Computed values

| crystal | space group | case | experiment | theory | remark | result |
|---|---|---|---|---|---|---|
| Cl5K3Rb2 | C2/m | +1.2% equibiaxial strain in (010) | - | PBEsol | - | average volume per atom 27.6 Å³/atom |
| Ti2VCN2 | Imm2 | - | - | LDA | - | D(E) averaged from about 0.2 eV below to about 0.2 eV above EF 0.460 states/eV per atom |
| F6FeTa | P42/mcm | - | - | PBE+U | - | average volume per atom 12.7 Å³/atom |
| LiMnO2 | Fddd | -2.25% equibiaxial strain in (001) | - | PBEsol | - | net spin moment 0.00 Bohr magnetons per atom |
| HfSe2 | - | sheet | - | r2SCAN | - | lowest q = 0 optical phonon frequency ν_opt (minus sign if imaginary) 104.4 cm⁻¹ |
| Cl6K2Sn | Fm-3m | -1.2% strain applied along the [110] axis | unstrained Cl6K2Sn (Fm-3m): volume 27.64 Å³/atom (diffraction) | PET-MAD-S 1.6 (machine-learned potential) | - | average volume per atom 27.6 Å³/atom |
| GeS4SbY | I-4m2 | - | - | PBE | doubtful: the gap is so narrow that the bands may be inverted | average electron effective mass 0.14 mₑ |
| CdF4Sn | R-3m | - | - | PBE | - | average electron effective mass 0.57 mₑ |
| CdHg2SeTe2 | P3m1 | - | - | PBE | - | ΔEf -0.29 eV per atom |
| CuSbBr4 | P2/m | at 2 GPa | - | SevenNet-l3i5 (machine-learned potential) | - | average volume per atom 28.1 Å³/atom |
| HfN3TiZr | P3m1 | -1.5% equibiaxial strain in (0001) | - | PBE | - | strain perpendicular to the (0001) plane 1.271 % |
| K3ClI2 | P-3m1 | +2.4% biaxial strain in the (11-20) plane, other dimensions held | - | PBEsol | without LO-TO splitting | ω_max(Γ) 143 cm⁻¹ |
| HLiO | P4/nmm | - | - | PBE+D3(BJ) | - | average electron effective mass 0.68 mₑ |
| LaTe3 | - | two-dimensional structure | - | PET-OMat-S (machine-learned potential) | doubtful: it relaxed to a cell whose proportions differ from the given one's by over 8% | lowest q = 0 optical phonon frequency ν_opt (minus sign if imaginary) 14.66 cm⁻¹ |
| GePt2Si | Pmc21 | - | - | MACE-MPA-0 (machine-learned potential) | - | average volume per atom 16.0 Å³/atom |
| Al8CoCuRh2 | Cmmm | -2% equibiaxial strain in (100) | - | CHGNet 0.3.0 (machine-learned potential) | - | average volume per atom 15.8 Å³/atom |